GFN1-xTB (tight binding) predicts that diamond-cubic Ge (Fd-3m) has a volume of 24 Å³/atom. As measured, it has a volume of 22.63 Å³/atom (diffraction).
DFT (LDA) gives monoclinic In<sub>2</sub>GaAlAs<sub>4</sub> (Cm) a volume of 25 Å³/atom.
SevenNet-l3i5 (machine-learned potential) predicts that trigonal InGa<sub>2</sub>AsSb<sub>2</sub> (P3m1) has a volume of 30 Å³/atom.
PET-OMAD-S (machine-learned potential) predicts that trigonal Ga<sub>2</sub>NP (P3m1) has a volume of 15 Å³/atom.
DFT (LDA) gives tetragonal Cs<sub>2</sub>IBr (P4/mmm) a volume of 48 Å³/atom.
SevenNet-0 (machine-learned potential) gives monoclinic Nb<sub>6</sub>C<sub>5</sub> (C2/m) a volume of 12 Å³/atom. As measured, Nb6C5 (C2/m) has a volume of 12.00 Å³/atom (diffraction).
DFT-PBE predicts that trigonal NaLiSeS (P3m1) has a volume of 21 Å³/atom.
DFT-r2SCAN gives zinc-blende CdSe (F-43m) a volume of 29 Å³/atom. Measurements on CdSe (P63mc) find a volume of 28.05 Å³/atom (diffraction).
DFT-PBE predicts that K2WBr3Cl3 (Fmm2) has a volume of 30 Å³/atom.
DFT-PBE predicts that monoclinic Si<sub>5</sub>C<sub>3</sub>Ge<sub>2</sub> (Cm) has a volume of 14 Å³/atom.
DFT-PBE predicts that monoclinic zinc metaphosphate (ZnP<sub>2</sub>O<sub>6</sub>) (C2/c) has a volume of 12 Å³/atom. In the lab, it shows a volume of 11.31 Å³/atom (diffraction).
PET-OMat-S (machine-learned potential) predicts that rock salt ytterbium monosulfide has a volume of 20 Å³/atom. In experiments on it, the volume is 22.87 Å³/atom (diffraction).
DFT (LDA) predicts that rhombohedral GeTiO<sub>3</sub> (R-3) has a volume of 13 Å³/atom.
PET-OMat-S (machine-learned potential) predicts that tetragonal InGa<sub>2</sub>Bi<sub>3</sub> (I-4m2) has a volume of 36 Å³/atom.
DFT-PBEsol gives triclinic Ti<sub>2</sub>SiGeN<sub>4</sub>O<sub>2</sub> (P1) a volume of 15 Å³/atom.
DFT-PBEsol predicts that tetragonal ScAlN<sub>2</sub> (P4/mmm) has a volume of 10 Å³/atom.
DFT-PBE gives CaMg3F8 (Immm) a volume of 13 Å³/atom.
PET-OMat-S (machine-learned potential) predicts that Ge2BiSbTe5 (Cm) has a volume of 33 Å³/atom.
DFT-PBEsol gives NbW2Mo3 (C2/m) a volume of 16 Å³/atom.
DFT-PBE gives monoclinic Al<sub>4</sub>Ga<sub>2</sub>PAs<sub>2</sub>Sb<sub>3</sub> (Pm) a volume of 26 Å³/atom.
DFT-PBE predicts that Cd3ZnSe2Te2 (Cm) has a volume of 31 Å³/atom.
DFT-PBEsol gives Hf3ZrSn4S16 (P2/m) a volume of 23 Å³/atom.
DFT-PBEsol gives monoclinic LaYNb<sub>2</sub>O<sub>8</sub> (P2) a volume of 13 Å³/atom.
SevenNet-l3i5 (machine-learned potential) predicts that triclinic Mg<sub>3</sub>ZnCl<sub>8</sub> (P1) has a volume of 32 Å³/atom.